Task: estimate the PET-OMAD-S+D3(BJ) (machine-learned potential) result for HfS5SeSn2 (Cm).
Answer: volume 21.4 Å^3/atom

Task: estimate the r2SCAN+rVV10 result for CuO4Sn3 (Pmm2).
Answer: volume 16.8 Å^3/atom

Q: What does DFT (PBEsol) give for LiSr3 (Fm-3m)?
A: The volume is 45.5 Å^3/atom.

Task: estimate the PET-OMat-S (machine-learned potential) result for Co5Fe2 (C2/m).
Answer: volume 11.1 Å^3/atom

Q: What does optB88-vdW give for Hf3SSe5 (R3)?
A: The volume is 25.2 Å^3/atom.

Q: What does DFT (PBEsol) give for GeHfN4Si (Cm)?
A: The volume is 10.7 Å^3/atom.

Task: estimate the DFT (PBEsol) result for Al2Cu3 (C2/m).
Answer: volume 12.6 Å^3/atom

Q: What does DFT (PBEsol) give for CNNbZr (P4/mmm)?
A: The volume is 11.4 Å^3/atom.

Q: What does DFT (PBEsol) give for GeIr2NiPdSi3 (Pm)?
A: The volume is 14.1 Å^3/atom.

Task: estimate the r2SCAN meta-GGA result for cesium triiodogermanate (R3m).
Answer: volume 44.6 Å^3/atom
When it is measured, the volume is 42.79 Å³/atom (293 K, diffraction).

Task: estimate the SCAN result for Br3Mg2PSn (P4/mmm).
Answer: volume 25.5 Å^3/atom

Q: What does DFT (PBEsol) give for L12 MnNi3?
A: The volume is 10.8 Å^3/atom.
As measured, it has a volume of 11.60 Å³/atom (diffraction).